Calculated properties

We ran WC on cubic F6InLa (Fm-3m) (ε_biax = -1% in the (001) plane) and found that its strain energy is 2.833 meV atom⁻¹ and its half-trace of the in-plane stress tensor (compression negative) is -2.152 GPa.
When monoclinic C3IN (P2_1/m) is calculated with HSE06+D3, the calculated band-gap energy is 4.3 eV.
When rhombohedral CrHf2Mn3 (R-3m) (uniaxial strain ε = -1.5% along [1-100]) is calculated with DFT-PBEsol, the total magnetic moment per atom is 0.3 μB per atom.
When trigonal CdKLiO2 (P3m1) is calculated with DFT (LDA), the calculated band-gap energy is 1.1 eV.
We ran hybrid DFT (HSE06) on orthorhombic AgAuY2 (Amm2) (remark: without LO-TO splitting) and found that its highest optical phonon frequency at Γ is 155 cm⁻¹.
We ran GFN1-xTB (tight binding) on orthorhombic CGe3PbSi3 (Pmm2) and found that its isotropic shear modulus μ (Hill approximation) is 37.95 GPa, its Young's modulus E in the Hill approximation is 98.64 GPa, its Poisson's ratio νH in the Hill approximation is 0.299, its vL (polycrystal) is 5.119 km/s, its transverse acoustic velocity vT in polycrystalline form is 2.739 km/s and its Debye temperature from elastic wave velocities is 328.1 K.
Experiment gives CaSiO3 (P-1) a volume of 12.56 Å³/atom (diffraction). When davemaoite (calcium metasilicate) (Pm-3m) is calculated with MACE-MPA-0 (machine-learned potential), the atomic volume is 9 A^3/atom.
As measured, GaSb (F-43m) has a band gap of 0.7 eV (zincblende, 300 K). When zinc-blende GaSb (F-43m) is calculated with hybrid DFT (HSE06), the calculated band-gap energy is 0.8 eV.
We ran DFT-PBEsol on rhombohedral Mn4SSeTe2 (R3m) and found that its theoretical density is 4.672 g/cm³, its average nearest-neighbor distance is 2.521 Å, its lattice parameter a is 4.153 Å, its c is 41.83 Å and its mean Mn-site bond distance (CN = 4) is 2.577 Å.
When Ta7In (Fm-3m) is calculated with WC (remark: doubtful: the average over energy may be far from the value at the Fermi level itself, and can even change the other way), the density of states within about 0.2 eV of the Fermi energy is 1.184 states/eV per atom.
We ran hybrid DFT (HSE06) on L10 GaTi and found that its density of states within about 0.2 eV of the Fermi energy is 0.463 states/eV per atom and its mean Fermi speed is 6.096 10⁵ m/s.
When monoclinic Al3As2GaPSb (Pm) is calculated with DFT (r2SCAN), the lattice parameter a is 7.043 Å, the cell length b is 4.067 Å, the c is 7.050 Å, the theoretical density is 3.953 g/cm³, the average nearest-neighbor distance is 2.450 Å and the β angle of the conventional unit cell is 109.5 degrees.
When tetragonal CrNW (P4/nmm) is calculated with MACE-MPA-0 (machine-learned potential) (remark: without LO-TO splitting), the highest optical phonon frequency at Γ is 458 cm⁻¹.
When SrCaAu2Ga2 (P-3m1) is calculated with HISS, the atomic volume is 23 A^3/atom.
We ran DFT (r2SCAN) on Ag3As11 (Cm) and found that its atomic volume is 25 A^3/atom.
We ran DFT-PBEsol on Ta4GaAlC2 (P-6m2) and found that its C33 is 339.9 GPa, its C44 is 159.4 GPa, its Poisson's ratio νH in the Hill approximation is 0.242, its vL (polycrystal) is 5.513 km/s, its transverse acoustic velocity vT in polycrystalline form is 3.215 km/s and its Debye temperature from elastic wave velocities is 440.1 K.
When monoclinic N2O3Y4 (C2/m) is calculated with DFT-PBEsol (remark: doubtful), the harmonic average of the effective mass of holes over crystal directions is 1.722 m0.
We ran rVV10 on monoclinic zinc thiogallate (C2/m) and found that its mean Zn-site bond distance (CN = 6) is 2.517 Å.
When CoRh2Ni3Zn6 (Immm) is calculated with DFT (r2SCAN), the atomic volume is 12 A^3/atom.
We ran M06 on monoclinic Al2InN4Sc (P2/m) (ε_biax = +2% in the (001) plane) and found that its calculated band-gap energy is 3.7 eV.
We ran DFT-PBEsol on monoclinic strontium scandate (P2_1/m) (remark: doubtful) and found that its conduction-band effective mass is 1.41 m0.
When cubic Ag3NaSe4Zr (P-43m) is calculated with PET-OMat-S+D3(BJ) (machine-learned potential), the atomic volume is 27 A^3/atom.
When rhombohedral CaHMgP (R-3m) (ε_biax = -1% in the (11-20) plane) is calculated with hybrid DFT (HSE06), the lowest ω_opt(Γ) (< 0 if imaginary) is 125.9 cm⁻¹.
We ran HSE12s on cubic InLiMoOs (F-43m) and found that its calculated band-gap energy is 0.0 eV.
When trigonal AsIn4P2Sb (P3m1) is calculated with MS2, the calculated band-gap energy is 0.0 eV.
We ran PET-OMAD-S (machine-learned potential) on tetragonal BiCa2MgN (P4/mmm) (remark: without LO-TO splitting) and found that its highest optical phonon frequency at Γ is 454 cm⁻¹.
When Ba2MgWO6 (Fm-3m) is measured, the highest zone-centre phonon is 812 cm⁻¹ (powder, Raman). We ran DFT-PBEsol on double perovskite barium magnesium tungstate (remark: without LO-TO splitting) and found that its highest optical phonon frequency at Γ is 808 cm⁻¹.
We ran rVV10 on trigonal Hf3SSe5 (P3m1) (at p = 2 GPa) (remark: without LO-TO splitting) and found that its highest optical phonon frequency at Γ is 298 cm⁻¹.
As measured, Al0.5Ga0.5N (alloy, P63mc) has an electronic permittivity of 4.4 (film, in the basal plane, infrared ellipsometry). We ran DFT-PBEsol on AlGaN2 (R3m) (+0.8% biaxial strain in the (0001) plane) and found that its lowest ω_opt(Γ) (< 0 if imaginary) is 113.6 cm⁻¹, its mean electronic dielectric constant ε∞ is 5.272, its directionally averaged long-wavelength refractive index is 2.296 and its linear birefringence (e-ray index minus o-ray index) is -0.021.
We ran HSE12s on rhombohedral IrSrZn2 (R3m) and found that its Debye temperature from elastic wave velocities is 208.5 K.
We ran hybrid DFT (HSE06) on monoclinic tungsten trioxide (P2_1/c) (uniaxial strain ε = +1% along [010]) (remark: doubtful: the cells may differ in a second way, such as a distortion that only some of them made, so their differences needn't come from the stated change; without LO-TO splitting) and found that its highest optical phonon frequency at Γ is 1115 cm⁻¹.
We ran DFT-PBEsol on LiCuSc2Se4 (I-42m) and found that its calculated direct band gap is 1.570 eV.